Q: What does HSE06@PBE give for a (11-20)-oriented Cd₂SSe surface in No. 160 (4.2 Å slab)?
A: The ionization potential is 6.41 eV.

Q: What does DFT (LDA) give for a sheet of Sb₂Se₃ in No. 62 (2 monolayers)?
A: The ionization potential is 5.04 eV.
Measurements on Sb2Se3 (orthorhombic, Pbnm setting, Pnma) find an ionisation energy of 5.13 eV ((100) face, XPS valence band edge and secondary electron cut-off).

Task: estimate the PBE+D3(BJ) result for the (0001) surface of beta-Sn3N4 in P63/m (6.9 Å film).
Answer: ionization potential 5.63 eV
In the lab, Sn3N4 (Fd-3m) shows an ionisation energy of 5.9 eV (film).

Q: What does HSE06@PBE give for a (010)-oriented NbTaLi₂O₆ surface in No. 38 (13.1 Å slab)?
A: The ionization potential is 8.87 eV.

Q: What does HSE06@PBE give for a sheet of InGaSeTe in R3m (2 layers) (remark: doubtful)?
A: The ionization potential is 5.17 eV.

Task: estimate the DFT-PBE result for a (10-11)-oriented TiO₂ surface in No. 180 (7.8 Å slab).
Answer: ionization potential 7.85 eV
In experiments on TiO2 (phase not stated), the ionisation energy is 7.3 eV.

Q: What does LAK give for the (010) surface of ScAl5N6 in C2/m (13.2 Å film)?
A: The ionization potential is 4.85 eV.

Task: estimate the PBE+D3 result for a (11-20)-oriented GaInPSb surface in No. 160 (6.4 Å slab).
Answer: ionization potential 4.92 eV

Q: What does DFT (LDA) give for a sheet of BiSbS₃ in No. 12 (1 ML)?
A: The ionization potential is 6.35 eV.

Task: estimate the DFT-PBE result for the (11-20) surface of GeSi2C2Sn in P3m1 (5.3 Å film).
Answer: ionization potential 4.51 eV

Task: estimate the HSE06@PBE result for a (100)-oriented ZrHfO₄ surface in No. 119 (6.0 Å slab).
Answer: ionization potential 7.69 eV

Q: What does PBE+D3 give for a (010)-oriented AgLi₂Br₃ surface in No. 12 (12.0 Å slab)?
A: The ionization potential is 5.92 eV.

Q: What does DFT-PBE give for a (100) film of TiHfO₄ (about 12 Å thick, orientation given in the ordered crystal's axes, with selenium in place of the outermost oxygen)?
A: The ionization potential is 5.98 eV.

Q: What does DFT-PBEsol give for the (11-20) surface of BeZn2SSe2 in P3m1 (7.6 Å film)?
A: The ionization potential is 5.88 eV.

Task: estimate the DFT (LDA) result for a sheet of BN in P-6m2 (1 layer).
Answer: ionization potential 6.07 eV

Task: estimate the DFT-PBE result for a (010)-oriented Ga₂In₃As₅ surface in No. 8 (8.5 Å slab).
Answer: ionization potential 4.92 eV